## open-framework elemental silicon (Si24)
SCC-DFTB (tight binding) results
calculated E<sub>g</sub> (direct): 1.542 eV
experiment: smallest direct gap = 1.51 eV (single crystal, optical absorption)

## La<sub>4</sub>AsTe<sub>7</sub> (space group P-4m2)
r²SCAN results
N(E) within ~0.4 eV of E<sub>F</sub>: 0.178 states/eV per atom
Hill shear modulus: 29.54 GPa
isotropic Young's modulus in the Voigt–Reuss–Hill (VRH) scheme: 75.74 GPa
elastic tensor component C<sub>11</sub>: 96.95 GPa
elastic tensor component C<sub>12</sub>: 52.51 GPa
elastic tensor component C<sub>13</sub>: 32.06 GPa

## barium iridium rhodium oxide BaIrRhO<sub>6</sub> (space group P312), pressurized to 8 GPa
GGA-PBEsol results
remark: doubtful: the average over energy may be far from the value at the Fermi level itself, and can even change the other way
N(E) within ~0.2 eV of E<sub>F</sub>: 0.600 states/eV per atom

## ScMn<sub>2</sub>Al<sub>5</sub> intermetallic (space group I4/mmm)
PBEsol+DMFT results
largest lasting magnetic moment of any d shell in the paramagnetic regime: 2.262 Bohr magnetons
highest instantaneous on-site magnetic moment of the d electrons: 2.766 Bohr magnetons